Ba2LaNbO6 (space group C2/m) by PW91 → CBM effective mass 0.77 mₑ
MoNb2CN2 (space group P-6m2) by MACE-MPA-0 (machine-learned potential) → elastic stiffness constant C44 68.44 GPa, ν (Hill average) 0.353, polycrystalline longitudinal sound velocity 7.538 km s⁻¹, polycrystalline transverse sound velocity 3.592 km s⁻¹, elastic-constant Debye temperature TD 543.0 K
SnNbMoSe6 (space group P3m1) by GGA-PBE → N(E) within ~0.2 eV of EF 0.411 states/eV per atom
Sc2InN3 (space group Immm) by GGA-PBEsol → low-frequency dielectric constant 43.7
ZrTiN2 (space group P-6m2) by DFT-LDA → V/N 10.3 A^3/atom
W4STe7 (space group P3m1) by rev-vdW-DF2 → mass per unit volume 9.419 g cm⁻³, mean nearest-neighbor separation 2.687 Å, lattice parameter along the a axis 3.486 Å, length of lattice vector c 27.82 Å, average nearest-neighbor distance at the 6-coordinate W site 2.699 Å
In3GaSb4 (space group P3m1), +4.5% biaxial strain in the (0001) plane, other dimensions held by GGA-PBEsol → computed band gap 0.00 eV
Co3Pd (space group Pmm2) by DFT-LDA → N(E) within ~0.2 eV of EF 0.805 states/eV per atom, mean magnitude of the group velocity on the Fermi surface 3.133 10⁵ m/s, DOS spin polarization near EF -61.08 %, maximum site-projected spin moment 1.658 μB
InGa4Al3Sb8 (space group R3m), P = 4 GPa by r2SCAN meta-GGA → V/N 28.0 A^3/atom
W2Mo2S7Te (space group P3m1) by DFT-LDA → computed band gap 0.27 eV
Cu2In3 (space group C2/m) by GGA-PBEsol → N(E) within ~0.2 eV of EF 0.358 states/eV per atom
Ca2NH (space group P-3m1) by GW (G0W0 from PBEsol) → computed band gap 2.60 eV
ScNbSn4 (space group I422) by PET-OMat-S (machine-learned potential) → wavenumber of the lowest-lying optical phonon at the Brillouin zone centre (negative if imaginary) 64.30 cm-1
Ta4MoWCo2 (space group P4/mmm), (110) biaxial strain, ε = +2.25% by GGA-PBE → V/N 16.2 A^3/atom
cubic antiperovskite Na3OCl, (001) biaxial strain, ε = +2% by r2SCAN meta-GGA (remark: without LO-TO splitting) → maximum zone-center phonon frequency (no LO-TO splitting) 441 cm-1
GdGa2AlO6 (space group R3), cell parameters taken from InGa2AlO6 by HSE06 hybrid DFT → computed band gap 5.26 eV
CdGeO3 (space group R-3c) by GGA-PBEsol → heat of formation -1.46 eV per atom
2H-AlN, (10-10) biaxial strain, ε = +0.8% by MEAM (force field) → V/N 10.5 A^3/atom; vs experiment: unstrained AlN (P63mc): volume = 10.43 Å³/atom (diffraction)
Bi2Te3 (space group R-3m), +2% biaxial strain in the (0001) plane, other dimensions held by r2SCAN+rVV10 → E_strained − E_unstrained 7.320 meV/atom, direction-averaged in-plane stress σip (positive for tension) 1.635 GPa
HfTiV2O8 (space group Imm2) by r2SCAN+D3(BJ)-ATM → net magnetic moment μ 0.17 μB per atom
MnFe2 (space group Cmmm), (001) biaxial strain, ε = +0.5% by GGA-PBE → net magnetic moment μ 1.76 μB per atom
MnAl2B6 (space group C2/m) by MACE-MPA-0 (machine-learned potential) → heat of formation -0.13 eV per atom
Hf8C5 (space group R-3m), (0001) biaxial strain, ε = +1% by r2SCAN meta-GGA → lattice parameter along the a axis 6.608 Å, length of lattice vector c 15.87 Å, mass per unit volume 12.35 g cm⁻³, mean nearest-neighbor separation 2.276 Å, d_min(C–first shell) 2.267 Å, d_max from C to its first coordination shell 2.329 Å
Cs2Zn3ZrF12 (space group R-3m), (0001) biaxial strain, ε = +2.4% by HSE06 hybrid DFT → computed band gap 6.04 eV